Computed values

When an atomically thin sheet of zirconium ditelluride (ε_biax = +6% in plane) is calculated with r²SCAN, the conduction band minimum below the vacuum level is 4.89 eV. When Ag1 Al1 (space group No. 166) (CuPt-type starting geometry) is calculated with LAK (remark: doubtful: it includes the strain energy of another functional's geometry), the enthalpy of formation is 0.10 eV per atom. When Au1 Mg1 (space group No. 194) is calculated with GGA-PBE, the average volume per atom is 21.3 Å³/atom. In the lab, Au1 Mg1 (Pm-3m) shows a volume of 17.31 Å³/atom (diffraction). When C2 Nb1 Si1 (space group No. 156) is calculated with GGA-PBE, the enthalpy of formation is 0.11 eV per atom. We ran GGA-PBEsol on Au1 Cu2 In1 (space group No. 216) and found that its enthalpy of formation is -0.02 eV per atom. When Ir1 Ni2 Pt1 Si4 (space group No. 6) (-1.2% equibiaxial strain in (100)) is calculated with MACE-MPA-0 (machine-learned potential), the elastic strain energy is 3.468 meV atom⁻¹ and the ⟨σ∥⟩ (tension positive) is -3.463 GPa. When C3 Ge2 (space group No. 160) (pressurized to 2 GPa) is calculated with rVV10, the average volume per atom is 11.4 Å³/atom. We ran GGA-PBEsol on Co1 O5 Sr1 Y2 (space group No. 71) (ε_biax = +2.4% in the (001) plane, all other strains zero) and found that its density of states N(E) averaged over approximately EF ± 0.2 eV is 0.199 states/eV per atom, its electron spin polarization in an energy window around EF is -49.41 %, its elastic strain energy is 15.28 meV atom⁻¹ and its ⟨σ∥⟩ (tension positive) is 7.488 GPa.